First-principles data

orthorhombic ordered Cs0.5Rb0.5O in Pmmn, orthorhombic by r²SCAN → lattice constant a 4.263 Å, lattice constant b 6.244 Å, lattice constant c 21.89 Å, density 4.281 g/cm³, mean distance to the nearest neighbour 2.201 Å, mean distance from Cs to its 6 nearest neighbours 2.986 Å
Zn2SeTe in P-4m2 by GGA-PBE → lattice constant a 4.211 Å, lattice constant c 5.935 Å
monoclinic Al5GaN3P3 in Cm, monoclinic, sulfur at the nitrogen position (site 3 of 3), 1 in 9 by GGA-PBEsol → lattice constant a 12.81 Å, lattice constant b 3.518 Å, lattice constant c 8.572 Å, mean distance from the doped site to its 4 nearest neighbours 2.382 Å, change in volume per atom 4.353 %
Pb4SnSe5 in R-3m by GGA-PBE → lattice constant a 4.375 Å, lattice constant c 53.60 Å
trigonal ordered W0.25Mo0.75S0.75Se1.25 in P3m1, trigonal by r²SCAN+D3(BJ) → lattice constant a 3.250 Å, lattice constant c 25.54 Å
monoclinic As2Ga4In3P5 in Cm, monoclinic, tin at the indium position (site 3 of 3), 11.1% Sn by GGA-PBE → lattice constant a 17.84 Å, lattice constant b 4.092 Å, lattice constant c 9.981 Å, mean distance from the doped site to its 4 nearest neighbours 2.612 Å, change in volume per atom 0.848 %
orthorhombic Al2CuIr in Pmmm, orthorhombic, silicon at the aluminum position, under -3% of biaxial strain in the (100) plane, 12.5% Si by GGA-PBE → lattice constant a 2.907 Å, lattice constant b 3.213 Å, lattice constant c 5.851 Å, mean distance from the doped site to its 14 nearest neighbours 2.763 Å, change in volume per atom 1.716 %
trigonal B6NSb5 in P31m, trigonal by GGA-PBE → lattice constant a 6.141 Å, lattice constant c 5.797 Å
trigonal NbS3TeW in P3m1, trigonal, selenium at the sulfur position (site 2 of 3), 1 in 12 by PBE+D3(BJ) → lattice constant a 3.275 Å, lattice constant c 12.68 Å, mean distance from the doped site to its 3 nearest neighbours 2.553 Å, change in volume per atom 2.111 %
2H-MoSe2 by PBE+D3(BJ) → lattice constant a 3.278 Å, lattice constant c 12.72 Å [experiment: a = 3.288 Å (2H)]
wurtzite BP in P63mc by DFT-LDA → lattice constant a 3.158 Å, lattice constant c 5.241 Å
orthorhombic P2Zr in Pnma, orthorhombic by GGA-PBE → lattice constant a 6.504 Å, lattice constant b 3.521 Å, lattice constant c 8.804 Å [experiment: a = 6.505, b = 3.517, c = 8.757 Å (diffraction, on the paper's own axes)]